DFT results

crystal & space group & system & functional & remark & result & experiment \\
\hline
CsSbCl6 & R-3 & +1.2% biaxial strain in the (0001) plane & r2SCAN & - & lattice constant a 9.856 Å; lattice constant c 8.963 Å; density 3.087 g/cm³; mean distance to the nearest neighbour 2.553 Å; shortest distance from Cl to its first shell of neighbours 2.396 Å; longest distance from Cl to its first shell of neighbours 2.396 Å & - \\
Sr$_{2}$CrTaO$_{6}$ & No. 87 & - & HSE06 & not the ground state & lattice constant a 5.557 Å; lattice constant c 7.908 Å; density 6.857 g/cm³; mean distance to the nearest neighbour 2.108 Å; mean distance from Sr to its 12 nearest neighbours 2.787 Å & a = 5.583 Å (synchrotron X-ray powder diffraction) \\
SrMoF$_{6}$ & No. 12 & - & PBEsol & - & lattice constant a 6.809 Å; lattice constant b 6.580 Å; lattice constant c 5.440 Å; density 4.298 g/cm³; mean distance to the nearest neighbour 2.015 Å; β of the conventional cell 109.4 ° & - \\
Sc$_{2}$SnSe$_{4}$ & No. 12 & - & r2SCAN & - & lattice constant a 15.37 Å; lattice constant b 3.937 Å; lattice constant c 6.744 Å; density 4.686 g/cm³; mean distance to the nearest neighbour 2.717 Å; β of the conventional cell 114.3 ° & - \\
Ca$_{2}$PtAuP$_{2}$ & No. 187 & (001) in-plane biaxial strain of +1.5% & r2SCAN & - & lattice constant a 4.109 Å; lattice constant c 8.409 Å; density 7.120 g/cm³; mean distance to the nearest neighbour 2.619 Å; shortest distance from Pt to its first shell of neighbours 2.378 Å; longest distance from Pt to its first shell of neighbours 2.394 Å & - \\
P4S5 & P21 & - & r2SCAN+D3(BJ) & - & lattice constant a 6.348 Å; lattice constant b 10.88 Å; lattice constant c 6.645 Å; density 2.208 g/cm³; mean distance to the nearest neighbour 2.064 Å; β of the conventional cell 111.3 ° & density = 2.17 g/cm³ (298 K) \\
FeIr$_{4}$ & No. 87 & - & r2SCAN & not the ground state & lattice constant a 6.017 Å; lattice constant c 3.836 Å; density 19.72 g/cm³; mean distance to the nearest neighbour 2.670 Å; mean distance from Ir to its 12 nearest neighbours 2.699 Å & - \\
Zr2N & P42/mnm & - & PBEsol & - & lattice constant a 5.368 Å; lattice constant c 3.274 Å; density 6.914 g/cm³; mean distance to the nearest neighbour 2.249 Å; shortest distance from Zr to another atom 2.249 Å & - \\